Sn2GeSiO8 [Cmmm], Bi atom occupying a Sn lattice site, 1 of 4 replaced by PBE (remark: doubtful) => net spin moment of the cell 0.122 μB, largest spin moment on one atom 0.026 μB
Sb2S3 [C2/m] by RPBE+D3(BJ) => calculated band gap 0.76 eV [experiment: Sb2S3 (orthorhombic, Pnma): band gap = 1.7 eV (300 K)]
Ba2SnTiO6 [Fm-3m], neutral Ti-on-Ba antisite defect, supercell of 30 atoms by r²SCAN => net spin moment of the cell 2 μB, largest spin moment on one atom 1.143 μB
In2AlP2As [P3m1] by PET-OMAD-S (machine-learned potential) => formation energy -0.28 eV/atom
NaBiF4(11-20) slab [R-3m], d_slab = 8.0 Å by LDA => surface energy 0.35 J/m2
laffittite (AgHgAsS3), neutral Hg vacancy, supercell of 36 atoms by HSE06+D3(BJ) => calculated widest gap near the Fermi level 2.045 eV, calculated gap between filled and empty levels 0.144 eV [experiment: undoped AgHgAsS3 (Cc): band gap = 1.9 eV (powder)]
MgO [Fm-3m], N atom occupying an O lattice site, 1 of 27 replaced by PBE => lattice constant a 4.255 Å, mean distance from the doped site to its 6 nearest neighbours 2.143 Å, change in volume per atom 0.584 %
InGa5P3Sb2As [Pm] by PBE+D3(BJ) => formation energy -0.25 eV/atom
θ-Al2O3(100) slab [C2/m], d_slab = 5.8 Å by PBE => ionization potential 6.97 eV
rock-salt ScS [Fm-3m], (110) surface, 7.3 Å film by LDA => work function 3.44 eV
LuScGe2O7 [C2] by MACE-MPA-0 (machine-learned potential) => elastic Debye temperature 433.5 K
Zr4CoAu [I422] by PBE => volume 19.8 Å³/atom
rock-salt ZnO(001) slab, d_slab = 4.3 Å by PW91 (remark: doubtful: it includes the strain energy of another functional's geometry) => surface energy 0.52 J/m2
MgFeF4 [Cmmm], (100) surface, 6.7 Å film by PBEsol => magnetic moment 0.67 μB/atom
Hf3S5Te, neutral S vacancy (site 4 of 5) in a sheet, 27-atom cell by RPBE (remark: doubtful) => work function 4.51 eV
VO2(B) [C2/m], (100) facet, d_slab = 11.5 Å by r²SCAN => calculated band gap 0.00 eV [experiment: VO2 (C2/m): band gap = 0.6 eV (give or take 0.1, in a phase that strain holds, at an unstated temperature, by infrared spectroscopy and ellipsometry, on a twinned crystal)]
In2Ga2P3As [Amm2] by MACE-MPA-0 (machine-learned potential) => volume 24.4 Å³/atom
Pd2Ni3(100) slab [C2/m], d_slab = 11.2 Å by PBEsol (remark: doubtful: it includes the strain energy of another functional's geometry) => surface energy 2.25 J/m2
TlAlF4 [P4/mmm] by LDA => calculated widest gap near the Fermi level 4.088 eV, calculated gap between filled and empty levels 4.088 eV
Sr2Ca2SiGe(100) slab [Pmn21], d_slab = 4.9 Å by PET-MAD-S 1.6 (machine-learned potential) => surface energy 0.59 J/m2
GaAl4P5 [R3m], (11-20) surface, 3.9 Å film by PBE => surface energy 0.68 J/m2
Y3BiO4S2 [Amm2] by PBEsol => density 6.065 g/cm³, mean distance to the nearest neighbour 2.387 Å, lattice constant a 5.303 Å, lattice constant b 5.309 Å, lattice constant c 11.74 Å, mean distance from S to its 20 nearest neighbours 3.417 Å
TiNbP2 [Imm2] by PBE => lattice constant a 3.317 Å, lattice constant b 3.319 Å, lattice constant c 11.47 Å, density 5.331 g/cm³, mean distance to the nearest neighbour 2.515 Å, shortest distance between two atoms 2.506 Å
BaTeO3(001) slab [P21/m], d_slab = 6.8 Å by SCAN => ionization potential 5.34 eV
ordered Ga0.5Al0.5N(010) slab [Pmc21], d_slab = 16.3 Å by PBEsol => mean distance to the nearest neighbour 1.881 Å, distance between the film's outermost nuclei 14.40 Å, shortest distance between two atoms 1.809 Å
In5P2AsSb2 [Cm] by r²SCAN+D3(BJ)-ATM (remark: doubtful: it includes the strain energy of another functional's geometry) => formation energy -0.27 eV/atom
In4GaSb2As3 [Cm] by PBEsol => density 5.622 g/cm³, mean distance to the nearest neighbour 2.607 Å, lattice constant a 22.63 Å, lattice constant b 4.382 Å, lattice constant c 6.171 Å, β of the conventional cell 105.7 °
M'-YTaO4 [P2/c], neutral Y-on-Ta antisite defect, supercell of 24 atoms by PBE => calculated widest gap near the Fermi level 4.123 eV, calculated gap between filled and empty levels 0.052 eV [experiment: YTaO4 (P2/c): optical gap = 5.1 eV (at an unstated temperature, from absorption and luminescence, on a powder)]
RbK2AuO [P4/mmm] by PW91 => calculated band gap 0.36 eV
CoNiSi4 [P4/nmm], As atom occupying a Si lattice site (next to 4 Co), 1 of 32 replaced by LDA => density of states within about 0.4 eV of the Fermi level 0.190 states/eV per atom
CdInAlO4 [R3m], neutral Al vacancy, supercell of 28 atoms by LDA => net spin moment of the cell 3 μB, largest spin moment on one atom 0.415 μB
ordered Ga0.75Al0.25As(010) slab [Cm], d_slab = 8.2 Å by MACE-MPA-0 (machine-learned potential) => surface energy 0.59 J/m2